Computed values

Crystal  Symmetry  Case  experiment  Theory  Remark  Result
La2Ce2O7  Fd-3m  (110) surface  -  DFT (r2SCAN)  -  ionization potential 5.07 eV
Tm3NiAl3Si2  P-62m  -  -  DFT (r2SCAN)  -  D_calc 7.20 g/cm³; energy relative to the most stable decomposition products -39 meV atom⁻¹; DOS at EF 0.36 per eV per atom
Ba₂PbMoO₆  No. 36  -  -  hybrid DFT (HSE06)  -  theoretical min. direct gap 2.95 eV
RbLiMg2Al2V4Si16O48  P-1  -  -  DFT (r2SCAN)  -  area fraction of the dominant facet family in the Wulff shape 89 %; flatness of the Wulff construction 13.37; elongation ratio of the Wulff shape 1.77; Wadell sphericity of the Wulff polyhedron 0.32
CoO2H  P63/mmc  -  -  r²SCAN+rVV10  -  G-modulus 74 GPa; Young's modulus 200 GPa
luzonite-type In₃GaAs₄  No. 215  -  -  r²SCAN+rVV10  -  formation energy per atom -0.37 eV per atom
MgNiMnO₄  No. 74  -  -  r²SCAN+U  -  maximum local magnetic moment 2.63 μB; magnetization 0.16 T; E(lowest non-FM order) − E(FM) -34.8 meV per magnetic atom
TaSi₂AsP₃  No. 62  -  -  DFT (r2SCAN)  -  D_calc 4.72 g/cm³; energy relative to the most stable decomposition products 111 meV atom⁻¹; cohesive energy Ec 4.63 eV per atom; DOS at EF 0.16 per eV per atom
Au₄Ti₃O₈  No. 166  (011̄2) face  -  DFT (r2SCAN)  -  surface formation energy 0.61 J/m^2
zinc-blende beryllium polonide  -  -  density = 7.3 g/cm³ (sphalerite)  r²SCAN+rVV10  -  D_calc 7.25 g/cm³; energy relative to the most stable decomposition products -105 meV atom⁻¹; cohesive energy Ec 3.28 eV per atom
Li₂FeAlO₄  No. 7  (100) face  -  r²SCAN+U  may be polar  surface formation energy 1.63 J/m^2
HfZrCo₂Al₈Sb₄  No. 139  -  -  DFT (r2SCAN)  -  bulk elastic modulus 87 GPa
Sr₁₀V₆O₂₅  No. 174  -  -  r²SCAN+rVV10  -  D_calc 4.08 g/cm³; energy relative to the most stable decomposition products 26 meV atom⁻¹; cohesive energy Ec 6.06 eV per atom
Be5Ge2Si3N10  P21  -  -  DFT (r2SCAN)  -  bulk elastic modulus 230 GPa
coesite (silicon dioxide)  No. 15  (010) face  SiO2 (amorphous): mean surface energy = 0.259 J/m² (296 K, heat of solution)  DFT (r2SCAN)  may be polar  surface formation energy 2.57 J/m^2
D019 Fe3Ge  P63/mmc  -  volume = 12.21 Å³/atom (diffraction)  DFT (r2SCAN)  -  mean atomic volume 12.3 A^3/atom
CdZn3S4  Pmn21  (010) surface  -  r²SCAN+rVV10  -  surface formation energy 0.61 J/m^2
MgNiSi  No. 62  -  -  DFT (r2SCAN)  -  G-modulus 61 GPa; Young's modulus 156 GPa
SrLaN₃  No. 63  (100) face  -  DFT (r2SCAN)  -  ionization potential 2.34 eV
YHf2ZrN5  Cmcm  -  -  DFT (r2SCAN)  -  bulk elastic modulus 217 GPa
TaNi  No. 166  -  -  DFT (r2SCAN)  -  signed spin polarisation of the current (majority +, minority −) 19 %; minimum plasma frequency over all directions 1.52 eV; largest plasma energy ħω_p along any direction 1.99 eV; ρλ 24.4 10⁻¹⁶ Ω m²; ρλ along the best axis 21.7 10⁻¹⁶ Ω m²; resistivity–mean free path product along the least favorable axis 32.6 10⁻¹⁶ Ω m²
Cu15CdZnB15S32  P1  -  -  B3LYP  -  D_calc 3.93 g/cm³; energy relative to the most stable decomposition products 92 meV atom⁻¹
MgZn₃S₄  No. 215  P substitutional on S (P_S)  -  r²SCAN+rVV10, against HSE06's band edges  -  depth of the donor charge transition level from the CBM 3.26 eV; acceptor level position above Ev 1.38 eV; deepest defect transition level, from the nearer of the VBM and CBM 1.38 eV; acceptor PL peak energy 1.86 eV; classical carrier capture barrier ΔEb 2.28 eV
Sc₂CoGa  No. 225  (110) face  -  DFT (r2SCAN)  -  surface formation energy 1.61 J/m^2
Ba₂Al₂Se₅  No. 61  (100) face  -  r²SCAN+rVV10  -  surface formation energy 0.47 J/m^2
tetragonal strontium stannate  No. 140  -  SrSnO3 (orthorhombic, Pnma): density = 6.56 g/cm³ (powder, X-ray density)  DFT (r2SCAN)  -  D_calc 6.38 g/cm³; energy relative to the most stable decomposition products 7 meV atom⁻¹; cohesive energy Ec 5.19 eV per atom
Zr₅Ta₃N₁₁  No. 8  -  -  DFT (r2SCAN)  -  D_calc 7.08 g/cm³; energy relative to the most stable decomposition products 30 meV atom⁻¹; cohesive energy Ec 7.09 eV per atom; DOS at EF 0.18 per eV per atom
RaBe₁₃  No. 226  -  -  DFT (r2SCAN)  -  bulk elastic modulus 83 GPa
Cs2Li4Se2S  I4/mmm  (001) surface  -  DFT (r2SCAN)  -  ionization energy (IE) calculated with a semilocal XC functional 1.85 eV; depth of the conduction band minimum below the vacuum level in semilocal DFT -1.19 eV
Mg₂TlSn₂As₅  No. 1  -  -  hybrid DFT (HSE06)  -  theoretical energy band gap 0.67 eV
ThPt₃  No. 194  -  -  DFT-PBEsol  -  G-modulus 51 GPa; Young's modulus 140 GPa
Zr2TeI2  Cm  (100) surface  -  r²SCAN+rVV10  -  surface formation energy 0.14 J/m^2